ZrRuIr2 in P4/mmm by SCAN -> formation energy from the elements -0.67 eV/atom
La2Pt4InSi3 in P-4m2, +2% biaxial strain in the (001) plane by r2SCAN -> atomic volume 19.6 Å3/atom
V6CuTeSe in P-6 by HISS+SOC -> theoretical energy gap 0.00 eV
NaTaO2 in P63/mmc by PBEsol -> average electron effective mass 2.86 m_e
Mg4NiPtS8 in C2/m, -1.6% uniaxial strain along [100] by LDA (remark: doubtful: the average over energy may be far from the value at the Fermi level itself, and can even change the other way) -> mean density of states in a window of roughly ±0.4 eV centred on EF 0.418 states/eV per atom
Ti3Co13 in P-6m2 by r2SCAN (remark: doubtful: it includes the strain energy of another functional's geometry) -> formation energy from the elements -0.12 eV/atom
MnRu5Si4 in P4/mmm by r2SCAN (remark: not the ground state) -> net magnetic moment μ 0.38 μB per atom
Hf3Co2Ni3 in P-62m by PBEsol -> atomic volume 14.1 Å3/atom
W3C in Pnma by HSE06 -> formation energy from the elements 0.18 eV/atom
AuAgSn4 in Imma by PBEsol -> atomic volume 24.8 Å3/atom
Ba2ZrPdO6 in Fm-3m by PBEsol -> formation energy from the elements -2.45 eV/atom
Cs2NaZnF6 in Fm-3m, -1% biaxial strain in the (111) plane by PET-OMAD-S (machine-learned potential) -> atomic volume 16.0 Å3/atom
Ca4MgTe4S in Immm by evGW0@r2SCAN -> theoretical energy gap 3.34 eV
InAlS2Se in Cmc2_1 by LMBJ -> theoretical Eg (direct) 2.805 eV
V2MoO8 in Cmm2, +2% biaxial strain in the (010) plane by r2SCAN -> average electron effective mass 0.96 m_e
Co3Ni5 in I-4m2, on the lattice of Rh3Ni5 by MACE-MPA-0 (machine-learned potential) -> elastic stiffness c44 93.11 GPa, Poisson's ratio (Hill) 0.224, polycrystalline longitudinal sound velocity 5.208 km s⁻¹, shear sound speed (polycrystalline) 3.107 km s⁻¹, Debye temperature from elastic constants 443.2 K
Ta2Cr3C2N3 in P3m1 by SCAN+rVV10 -> atomic volume 9.3 Å3/atom
Mo3Pt5 in Cmmm by HSE06 -> formation energy from the elements -0.22 eV/atom
AlGaNb2O8 in Cm, +1% uniaxial strain along [001] by evGW@r2SCAN -> theoretical energy gap 6.27 eV
ZrMnCoSn in F-43m by PBEsol -> theoretical energy gap 0.00 eV
Sc3GeN2 in P6_3/mmc, at 3 GPa by r2SCAN -> lattice parameter a 3.206 angstrom, unit-cell edge length c 18.60 angstrom, D_calc 4.724 g/cc, mean nearest-neighbour distance 2.311 angstrom, minimum first-shell distance around Ge 2.845 angstrom, d_max from Ge to its first coordination shell 3.206 angstrom
Hf2NbAl in Cmcm by r2SCAN -> lattice parameter a 6.356 angstrom, b-axis length 9.934 angstrom, unit-cell edge length c 4.889 angstrom, D_calc 10.26 g/cc, mean nearest-neighbour distance 2.887 angstrom
C24H56BiI9N4 in P-1, -1.5% uniaxial strain along [010] by PBEsol -> atomic volume 12.4 Å3/atom; vs expt.: unstrained C24H56BiI9N4 (P-1): volume 12.49 Å³/atom (290 K, diffraction)
Li2In2SiS6 in Cc by PBEsol -> bulk modulus 28 GPa
RhCo3Ag3Cu in P-4m2 by LDA -> net magnetic moment μ 0.71 μB per atom
VCrB4 in Pmma by HSE12s -> net magnetic moment μ 0.47 μB per atom
Cr2C in Fddd, -4.5% biaxial strain in the (001) plane by r2SCAN -> mean density of states in a window of roughly ±0.4 eV centred on EF 0.701 states/eV per atom, average in-plane stress (tensile positive) -35.69 GPa
Al5PAs3Sb in C222, C2 order with 40% unlike pairs by r2SCAN -> formation energy from the elements -0.55 eV/atom
Ca3SeO6 in R-3 by PBEsol -> hole eff. mass (directional harmonic avg.) 2.203 m_e, modulus of rigidity (Hill average) 57.20 GPa, Hill Young's modulus EH 148.2 GPa, elastic stiffness c11 223.8 GPa, elastic stiffness c12 84.75 GPa
Zr4Ga3Al in Pmm2 by optB86b-vdW -> mean density of states in a window of roughly ±0.2 eV centred on EF 0.655 states/eV per atom
IrRh6Cd in P4/mmm by r2SCAN -> bulk modulus 247 GPa
Co6N in P-31m, spins alternating (0001) planes by r2SCAN -> theoretical energy gap 0.00 eV